First-principles data

Au<sub>2</sub>BiSn [P-6m2, hexagonal] / MS2 / DOS near E<sub>F</sub> (about ±0.2 eV) 0.447 states/eV per atom
TiNbRu2 [P4/mmm] / DFT-PBEsol / DOS near E<sub>F</sub> (about ±0.2 eV) 0.756 states/eV per atom / ⟨v<sub>F</sub>⟩ 3.493 10⁵ m/s / Voigt–Reuss–Hill shear modulus 90.74 GPa / Hill-averaged Young's modulus 242.3 GPa / C<sub>11</sub> 380.5 GPa / C<sub>12</sub> 155.3 GPa
bcc Ta / WC / DOS near E<sub>F</sub> (about ±0.2 eV) 1.310 states/eV per atom / ⟨v<sub>F</sub>⟩ 6.127 10⁵ m/s / direction-averaged Drude plasma frequency 9.102 eV / direction-averaged resistivity scaling figure of merit (ρ<sub>0λ</sub>) 4.122 10⁻¹⁶ Ω m² [experiment: plasma energy = 7.2 eV (295 K, Drude fit)]
ReTa [P4/nmm, tetragonal] / WC / DOS near E<sub>F</sub> (about ±0.2 eV) 0.648 states/eV per atom / ⟨v<sub>F</sub>⟩ 3.923 10⁵ m/s
TiTa2Ru3 [P4/mmm] / DFT-PBEsol / DOS near E<sub>F</sub> (about ±0.2 eV) 0.873 states/eV per atom / Voigt–Reuss–Hill shear modulus 90.45 GPa / Hill-averaged Young's modulus 243.1 GPa / C<sub>11</sub> 403.6 GPa / C<sub>12</sub> 168.0 GPa / C<sub>13</sub> 210.9 GPa
B1 SbY, on the lattice of LaSb / MS2 / DOS near E<sub>F</sub> (about ±0.2 eV) 0.113 states/eV per atom
inverse perovskite CInTi<sub>3</sub> / DFT (r2SCAN) / DOS near E<sub>F</sub> (about ±0.2 eV) 0.635 states/eV per atom
CrB-type BNi, -2.4% biaxial strain in the (100) plane / DFT-PBEsol / DOS near E<sub>F</sub> (about ±0.2 eV) 0.296 states/eV per atom / ⟨v<sub>F</sub>⟩ 4.306 10⁵ m/s / direction-averaged Drude plasma frequency 4.783 eV / direction-averaged resistivity scaling figure of merit (ρ<sub>0λ</sub>) 11.26 10⁻¹⁶ Ω m² / ΔE vs. the undeformed cell 11.98 meV/atom / mean in-plane stress (negative in compression) -10.77 GPa